We ran PBE on the (100) surface of Fe2Co (Fmmm) (5.7 Å film) and found that its magnetic moment per atom is 2.44 Bohr magnetons per atom.

When Bi2Te2S (R-3m) is calculated with r²SCAN+D4, the conduction-band effective mass is 0.08 m₀.

We ran PBE on a (100) film of HfTiO4 (about 12 Å thick (on the ordered crystal's own axes)) and found that its conduction band minimum below the vacuum level is 3.72 eV.

We ran PBE on a P_B center in MoB-type WB (6.25% P) and found that its a is 3.174 Å, its lattice parameter c is 17.03 Å, its avg. dopant–NN distance (2 neighbors) is 2.123 Å and its change in cell volume per atom is 2.100 %.

When a 2D sheet of BiSbSeTe2 (R3m) (1 layer) is calculated with PET-MAD-S 1.6+D3(BJ) (machine-learned potential), the cleaving energy is 0.37 J m⁻².

When a 2D sheet of BN (P-6m2) (3 layers) is calculated with LDA (VWN), the calculated E_g is 4.24 eV. Experiment gives BN (P-6m2) an optical gap of 6.15 eV (nanostructure, 1 layer, 4 K, deep-UV reflectance contrast).

When PtCoO2 (R-3m) is calculated with PET-MAD-S 1.6 (machine-learned potential), the atomic volume is 10.2 Å³ per atom.

When C14 Laves phase TaCo2 is calculated with PBE, the enthalpy of formation is -0.22 eV atom⁻¹.

We ran SevenNet-l3i5 (machine-learned potential) on a Pt_Pd center (site 4 of 4) in Ba2Pd7Hg3O14 (C2/m) (1 in 7) and found that its energy of substitution is -0.30 eV.

We ran rigid-ion Morse (force field) on SnGe2SiO8 (Pm) (remark: doubtful: the cell and its end members may not have kept one structure) and found that its mixing energy relative to Ge3SiO8 and Sn3SiO8 in the P2/m structure is 22.97 meV/atom.

When a S_W (q = 0) center (next to 5 S and 1 Se) in a sheet of W2MoS5Se (27-atom cell, from the pure elements) is calculated with r²SCAN, the formation enthalpy is 6.08 eV.

When a 2D sheet of InCr3O4Cl4 is calculated with HSE03, the magnetic moment per atom is 0.75 Bohr magnetons per atom.

When Zr2CuSe4 (Fd-3m) is calculated with PBEsol, the a is 10.79 Å, the theoretical density is 5.941 g cm⁻³, the mean nearest-neighbour (NN) spacing is 2.446 Å and the average nearest-neighbor distance around Cu (CN = 4) is 2.349 Å.

When the (001) surface of CrB (Cmcm) (8.7 Å film) is calculated with WC (remark: doubtful: it includes the strain energy of another functional's geometry), the surface energy γ is 4.24 J m⁻².

We ran PBE on NbW2MoS8 (P-6m2) (remark: doubtful) and found that its electronic density of states near the Fermi level (within about 0.4 eV) is 0.187 states/eV per atom.

We ran MACE-MPA-0 (machine-learned potential) on the (010) surface of CoNiB (Ima2) (4.9 Å film) and found that its surface energy γ is 2.94 J m⁻².

When the (001) surface of Ti (Fm-3m) (10.1 Å film) is calculated with revPBE, the electronic density of states near the Fermi level (within about 0.2 eV) is 2.015 states/eV per atom.

We ran LDA on the (11-20) surface of Sn2CGe (R3m) (7.7 Å film) and found that its mean nearest-neighbour (NN) spacing is 2.258 Å, its distance between the top and bottom atomic planes of the slab is 7.260 Å and its closest atom–atom distance is 2.098 Å.

When an Ag_Au center (next to 4 Au and 8 Pt) in Pt5Au3 (I4/mmm) (1 in 12) is calculated with r²SCAN, the energy of substitution is -0.28 eV.

We ran PBE on a Te_Sb (q = 0) center (site 2 of 2) in a sheet of GeSb2Te4 (28-atom cell) and found that its thickness between the outermost atoms is 11.31 Å, its average outward displacement of the defect's nearest neighbors is 0.129 Å and its greatest distance moved by any host atom is 0.694 Å.

When In2GaAl3P6 (P31m) is calculated with MACE-MPA-0 (machine-learned potential), the atomic volume is 22.6 Å³ per atom.

We ran PBE on the (11-20) surface of CuZnS2 (P3m1) (3.8 Å film) and found that its WF is 5.76 eV.

We ran r²SCAN on In2AlSb3 (P3m1) and found that its atomic volume is 33.2 Å³ per atom.

We ran rev-vdW-DF2 on a sheet of Ge2SbAlS5 (P3m1) (1 layer) and found that its mean nearest-neighbour (NN) spacing is 2.600 Å, its thickness between the outermost atoms is 12.41 Å and its a is 3.738 Å.